First-principles data

crystal & space group & system & method & remark & result & experiment \\
\hline
ordered NiGe₀.₂₅Si₀.₇₅ & P2₁, #4 & - & GFN1-xTB (tight binding) & doubtful: it relaxed to a cell whose proportions differ from the given one's by over 8% & V/N 14 Å3/atom & - \\
PdNi₃Ge₂Si₂ & Pm, #6 & +2% uniaxial deformation along [001] & PBEsol & - & longest Si–neighbour distance in the first coordination sphere 2.818 Å; average strain perpendicular to the loading direction -0.727 % & - \\
ordered PdSe₀.₅Te₀.₅ & - & free-standing 2D crystal, same cell size and shape as Ni₂SeTe & PBEsol & doubtful & electron work function 5.0 eV & - \\
Ga₃Al₃As₅Sb & P3m1, #156 & +2% (0001) biaxial strain, out-of-plane dimension fixed & GFN1-xTB (tight binding) & - & strain energy per atom 7.996 meV per atom; half-trace of the in-plane stress tensor (compression negative) 2.585 GPa & - \\
K₂Sn₂AsSb & P3m1, #156 & +2% uniaxial deformation along [11̄00] & PET-OMAD-S+D3(BJ) (machine-learned potential) & - & strain energy per atom 1.405 meV per atom; σ (uniaxial, tension positive) 0.734 GPa & - \\
δ′-niobium nitride & - & - & PBE & - & electronic density of states near the Fermi level (within about 0.2 eV) 0.200 states/eV per atom; average Fermi velocity 4.435 10⁵ m/s & - \\
Ba₂ScNbO₆ & Pmm2, #25 & - & rSCAN & - & V/N 14 Å3/atom & - \\
LiIn & Pm3̄m, #221 & - & PBE+D3(BJ) & - & electronic density of states near the Fermi level (within about 0.2 eV) 0.285 states/eV per atom; average Fermi velocity 12.47 10⁵ m/s & - \\
TiCo & Pm3̄m, #221 & pressure: 4 GPa & WC & - & average Fermi velocity 3.327 10⁵ m/s & - \\
ordered Zr₀.₅Hf₀.₅O₂ & P4̄m2, #115 & - & r2SCAN & doubtful: it includes the strain energy of another functional's geometry & heat of formation -3.7 eV/atom & - \\
In₅N₂Sb₃ & R3m, #160 & - & PET-OMat-S (machine-learned potential) & - & heat of formation 0.3 eV/atom & - \\
ordered KCl₀.₇₅Br₀.₂₅ & R3̄m, #166 & +3% (0001) biaxial strain, out-of-plane dimension fixed & RPBE+D3 & - & average electron effective mass 0.45 m_0 & - \\
B82 Ni₂In & - & - & PBE & - & lattice parameter along the a axis 4.319 Å; c 5.257 Å; density 9.082 g/cm3; mean nearest-neighbour (NN) spacing 2.538 Å & a = 4.19, c = 5.16 Å (B8_2) \\
TaCoTi & P3m1, #156 & - & PBE & - & computed band gap Eg 0.0 eV & - \\
zinc-blende InP & F-43m & - & LDA & - & V/N 25 Å3/atom & volume = 25.27 Å³/atom (diffraction) \\
Pb₂HfTiO₆ & Pmm2, #25 & biaxially strained by +1.6% in the (001) plane & PBEsol & - & strain energy per atom 4.861 meV per atom; half-trace of the in-plane stress tensor (compression negative) 3.864 GPa & - \\
MoSn₄S₁₀ & P3̄m1, #164 & pressure: 2 GPa & rVV10 & - & lattice parameter along the a axis 3.635 Å; c 28.14 Å; density 4.597 g/cm3; mean nearest-neighbour (NN) spacing 2.572 Å; shortest Sn–neighbor distance in the first coordination shell 2.588 Å; longest Sn–neighbour distance in the first coordination sphere 2.588 Å & - \\
RbNiZrF₇ & Cmcm, #63 & - & r2SCAN & - & largest local spin magnetic moment μ_spin 1.790 Bohr magnetons & - \\
Ag₂Se (silver selenide) & I4/mmm, #139 & - & WC & doubtful: it includes the strain energy of another functional's geometry & relative energy E_rel (reference: Cmcm structure) 17.07 meV per atom & - \\
WNbO₄ & Cmmm, #65 & - & LAK & - & electronic density of states near the Fermi level (within about 0.2 eV) 0.471 states/eV per atom & - \\
Al2InGaO6 & P-3m1 & +1.6% biaxial strain in the (0001) plane & r2SCAN & - & computed band gap Eg 2.9 eV & - \\
Zr₂HfO₆ & P3̄m1, #164 & - & PBE & without LO-TO splitting & highest phonon wavenumber at q = 0 (without LO–TO splitting) 595 1/cm & - \\
InAlS₃ & R32, #155 & - & MACE-MPA-0 (machine-learned potential) & without LO-TO splitting & highest phonon wavenumber at q = 0 (without LO–TO splitting) 337 1/cm & - \\
Pt & Fm-3m & - & PBEsol & - & V/N 15 Å3/atom & volume = 15.08 Å³/atom (diffraction) \\
HfZrTi₂Se₈ & C222, #21 & - & TPSS & doubtful: it includes the strain energy of another functional's geometry & heat of formation -1.1 eV/atom & - \\
half-Heusler TiNiSi & - & - & PBEsol & - & average electron effective mass 0.84 m_0 & - \\
Bi4SbO4I & C2/m & - & MACE-MPA-0 (machine-learned potential) & without LO-TO splitting & highest phonon wavenumber at q = 0 (without LO–TO splitting) 435 1/cm & - \\
BaSrZrTiO₆ & Pmm2, #25 & - & HSE06 & - & computed band gap Eg 3.9 eV & - \\
Co₃Ir & P6̄m2, #187 & - & PET-OMat-S (machine-learned potential) & - & heat of formation 0.0 eV/atom & - \\
BiSb₃S₆ & R3m, #160 & - & SevenNet-l3i5+D3(BJ) (machine-learned potential) & - & c44 30.15 GPa; Poisson's ratio νH in the Hill approximation 0.302 & - \\
MnB₄ (manganese tetraboride) & Pnnm, #58 & spins antiparallel between neighbouring (001) planes & PBE & - & lattice parameter along the a axis 4.609 Å; cell parameter along the b axis 5.362 Å; c 2.942 Å; density 4.484 g/cm3; mean nearest-neighbour (NN) spacing 1.775 Å & MnB4 (monoclinic): density = 4.45 g/cm³ (theoretical density) \\
Sr3CdIrO6 & R-3c & -0.8% biaxial strain in the (0001) plane & LDA & - & magnetization M 0.1 μB per atom & - \\